According to PET-OMAD-S (machine-learned potential), orthorhombic Sc₃GaN₄ in Cmmm has a volume of 10.7 Å³ per atom.
At the PET-OMat-S (machine-learned potential) level, KBiO2 in R-3m (at 5 GPa) shows a volume of 16.9 Å³ per atom. Experiment gives KBiO2 (C2/c) at ambient pressure a volume of 18.92 Å³/atom (diffraction).
According to GFN1-xTB (tight binding), rhombohedral Pb₄SSe₂Te in R3m (+1% equibiaxial strain in (0001)) has a volume of 26.3 Å³ per atom.
According to DFT-LDA, tetragonal InAuMn₂ in P4/mmm has a volume of 15.5 Å³ per atom.
At the GFN1-xTB (tight binding) level, trigonal NiCo₂Si₆ in P-3m1 shows a volume of 14.0 Å³ per atom.
At the rev-vdW-DF2 level, orthorhombic AlBN₂ in Pmm2 shows a volume of 10.9 Å³ per atom.
At the EAM (force field) level, rhombohedral Ni₄Pt in R-3m (-2% equibiaxial strain in (0001)) shows a volume of 11.3 Å³ per atom.
At the SevenNet-l3i5 (machine-learned potential) level, tetragonal Si₅C₃Ge₂ in I-4m2 (-1.6% equibiaxial strain in (001)) (remark: doubtful: it relaxed to a cell whose proportions differ from the given one's by over 8%) shows a volume of 14.1 Å³ per atom.
At the MACE-MPA-0 (machine-learned potential) level, tetragonal SnHgLa₂O₆ in P4/mmm shows a volume of 14.9 Å³ per atom.
According to GGA-PBEsol, CdZnTe2 in R3m has a volume of 30.7 Å³ per atom.
According to MACE-MPA-0 (machine-learned potential), orthorhombic Ti₃ScN₄ in Cmmm has a volume of 10.0 Å³ per atom.
According to r²SCAN, Hf2SnGeO8 in P2 has a volume of 12.9 Å³ per atom.